Simulation summary

InAs, (110) film, about 11 Å thick, with P for the outermost As | PBEsol | mean distance to the nearest neighbour 2.582 Å | height between the outermost atoms 8.829 Å | distance from a replaced site to the nearest atom of the rest of the film 2.542 Å
trigonal ZrTa2C3 (space group P-3m1, no. 164), B atom occupying a C lattice site (B(C)) (site 2 of 4), 1 in 18 | r2SCAN | lattice constant a 3.219 Å | lattice constant c 15.77 Å | mean distance from the doped site to its 6 nearest neighbours 2.313 Å | change in volume per atom 0.521 %
monoclinic chromium(II) fluoride (space group P2_1/c, no. 14) | PBEsol | lattice constant a 3.559 Å | lattice constant b 4.641 Å | lattice constant c 5.467 Å | density 3.853 g/cm³ | mean distance to the nearest neighbour 1.963 Å | β of the conventional cell 120.8 ° [experiment: a = 3.505 Å (diffraction cell quoted from ICSD 31827, on the paper's own axes), density 3.79 g/cm³ (monoclinic)]
tetragonal TiAg (space group P4/nmm, no. 129) | r2SCAN | density of states within about 0.2 eV of the Fermi level 0.368 states/eV per atom
Sn3S2Se3Te, 2D form | PBE | electron affinity 5.30 eV
triclinic W2SSe3 (space group P-1, no. 2) | r2SCAN+D3(BJ) | lattice constant a 3.266 Å | lattice constant b 5.652 Å | lattice constant c 13.32 Å
Al5InAs6 (space group Cm), (010) surface, 6.1 Å film | revPBE | ionization potential 5.14 eV
rhombohedral BaTiNi2Sb2 (space group R3m, no. 160) | PBE (remark: doubtful: it includes the strain energy of another functional's geometry) | formation energy -0.50 eV per atom
HfTiO4 (space group P2/c) | PBEsol | shortest distance between two atoms 1.917 Å
C (space group C2/m), neutral C vacancy (site 2 of 2), 36-atom cell, from the pure elements | rev-vdW-DF2 | formation energy 7.80 eV
monoclinic TaTiAl8 (space group P2/m, no. 10), B atom occupying an Al lattice site (B(Al)) (site 1 of 4), 1 in 32 | PET-MAD-S 1.6 (machine-learned potential) | substitution energy 1.51 eV
cubic PdCd3 (space group Pm-3m, no. 221), (111)-oriented surface, 9.6 Å film | PBE (remark: doubtful: it includes the strain energy of another functional's geometry) | surface energy 0.48 J/m²
monoclinic BaCa2F6 (space group C2/m, no. 12) | HSE06 | theoretical band gap 8.74 eV
cubic sodium sulfide (space group Fm-3m, no. 225), (110)-oriented surface, 20.3 Å film | LDA | ionization potential 4.84 eV
hexagonal HgZn2S3 (space group P6_3mc, no. 186), neutral Hg-on-S antisite (Hg(S)) (next to 4 Zn), 36-atom cell | PBE (remark: doubtful) | net spin moment of the cell 0.122 μB | largest spin moment on one atom 0.009 μB
4H-SiC (space group P63mc), N substituting for C (site 2 of 2), 1 in 16 | HSE06 (remark: doubtful) | net spin moment of the cell 0.500 μB | largest spin moment on one atom 0.006 μB